Computed values

[r2SCAN meta-GGA] MnAg2 (C2/m), +1.5% biaxial strain in the (010) plane, other dimensions held: density of states within about 0.2 eV of the Fermi level = 0.411 states/eV per atom, largest spin moment on one atom = 4.174 μB
[r2SCAN+D3(BJ)] 1T-TiS2 (P-3m1): shear modulus (Hill average) = 32.34 GPa, Young's modulus (Hill average) = 78.05 GPa, elastic constant C11 = 158.0 GPa, elastic constant C12 = 31.90 GPa, elastic constant C13 = 10.86 GPa, elastic constant C33 = 47.51 GPa
[SevenNet-0 (machine-learned potential)] ZrW2 (P6_3/mmc): bulk modulus = 212 GPa
[DFT-LDA] C6H9N3S2 (P2_1), +2.4% biaxial strain in the (001) plane, other dimensions held: mean electron mass = 2.76 m_e
[OFR2] PbZnSbF (P4/nmm): theoretical band gap = 0.00 eV
[r2SCAN meta-GGA] Cd3S2Te (Cm): hole mass (harmonic mean over directions) = 0.293 m_e
[HSE06+D3(BJ)] C18H14O2Se2 (P-1), +1.5% biaxial strain in the (010) plane, other dimensions held: theoretical smallest direct gap = 1.550 eV
[OFR2] PtVMoTe6 (Cm) (remark: doubtful: it includes the strain energy of another functional's geometry): energy of formation = -0.34 eV/atom
[GGA-PBEsol] Eu4Sb2O (I4/mmm), +2.4% biaxial strain in the (001) plane: net moment = 4.00 μB/atom
[MACE-MPA-0 (machine-learned potential)] Ba3Si4 (Immm): energy of formation = -0.43 eV/atom; vs experiment: Ba3Si4 (P42/mnm): formation enthalpy -355 kJ/mol, or -0.525 eV per atom (give or take 0.032, by Knudsen effusion)
[MACE-MPA-0 (machine-learned potential)] ZrW2CrN2 (P4mm): volume = 12.1 Å³/atom
[GGA-PBEsol] InNiF3 (Pm-3m): hole mass (harmonic mean over directions) = 1.456 m_e, largest spin moment on one atom = 1.528 μB
[DFT-LDA] SrPd3Cu2 (P6/mmm): density of states within about 0.2 eV of the Fermi level = 0.475 states/eV per atom
[HSE06 hybrid DFT] Ta3O8 (Pmma), -1.5% uniaxial strain along [010]: density of states within about 0.4 eV of the Fermi level = 0.290 states/eV per atom, energy relative to the unstrained cell = 5.087 meV/atom, uniaxial stress, positive in tension = -8.096 GPa
[PET-OMat-S (machine-learned potential)] Mg3La3Pt2Ni (P-62m): bulk modulus = 64 GPa
[r2SCAN+D3(BJ)] C28H16N2 (C2/c), at 4.5 GPa (remark: doubtful: the cell isn't fully relaxed): lowest optical phonon at the zone centre (negative if imaginary) = -25.26 cm⁻¹
[GGA-PBEsol] CoPb2 (C2/m): lowest optical phonon at the zone centre (negative if imaginary) = 50.75 cm⁻¹
[r2SCAN meta-GGA] cubic SrSnO3 (Pm-3m), +3% biaxial strain in the (111) plane: mean electron mass = 0.20 m_e
[HSE06 hybrid DFT] PbSn2Se3 (Immm), +2.25% biaxial strain in the (001) plane, other dimensions held: energy relative to the unstrained cell = 8.743 meV/atom, mean in-plane stress, positive in tension = 2.356 GPa
[BEEF-vdW] Ta6MoW4Ni (Imm2): volume = 16.8 Å³/atom
[PET-OMAD-S (machine-learned potential)] B2AsSb (R3m): shear modulus (Hill average) = 83.15 GPa, Young's modulus (Hill average) = 200.6 GPa, elastic constant C11 = 231.7 GPa, elastic constant C12 = 58.40 GPa, elastic constant C13 = 44.82 GPa, elastic constant C33 = 264.4 GPa
[GGA-PBEsol] KNbO3 (Pm-3m) (remark: doubtful): hole mass (harmonic mean over directions) = 1.449 m_e
[r2SCAN meta-GGA] Li14Mn2O9 (P-3), +2% biaxial strain in the (0001) plane: volume = 9.5 Å³/atom
[r2SCAN meta-GGA] CuGeSiP3 (Cm), -1.5% biaxial strain in the (100) plane: lattice constant a = 6.545 Å, lattice constant b = 11.04 Å, lattice constant c = 6.363 Å, density = 3.935 g/cm³, mean distance to the nearest neighbour = 2.228 Å, shortest distance from Ge to its first shell of neighbours = 2.257 Å